CuSbS2O8 [#6], -0.8% biaxial strain in the (001) plane; PET-MAD-S 1.6 (machine-learned potential); cell volume per atom: 12.8 Å^3/atom
D022 Al3V, +2.4% biaxial strain in the (001) plane; LDA; cell volume per atom: 14.6 Å^3/atom
Ti2Hf3N5 [#12], +1.5% biaxial strain in the (100) plane; PET-OMAD-S (machine-learned potential); cell volume per atom: 10.8 Å^3/atom
VHfO4 [#109]; PET-OMat-S (machine-learned potential); cell volume per atom: 11.5 Å^3/atom
MoTe4Br [#2]; PBE+D3(BJ); cell volume per atom: 29.0 Å^3/atom
Ni3Co3FePt [#99]; MACE-MPA-0 (machine-learned potential); cell volume per atom: 11.8 Å^3/atom
InLu3N4 [#139]; PET-OMAD-S (machine-learned potential); cell volume per atom: 12.7 Å^3/atom
Ta2ZrHfO8 [#6]; r²SCAN; cell volume per atom: 11.1 Å^3/atom
GaIn2P2As [#156]; r²SCAN; cell volume per atom: 24.7 Å^3/atom
HfSi [#65]; r²SCAN; cell volume per atom: 17.5 Å^3/atom; vs observed: HfSi (Pnma): volume = 16.97 Å³/atom (diffraction)
MgZnSSe [P3m1], at 3 GPa; SevenNet-0 (machine-learned potential); cell volume per atom: 22.3 Å^3/atom
ZnPbSSe [#123]; SevenNet-l3i5 (machine-learned potential); cell volume per atom: 23.6 Å^3/atom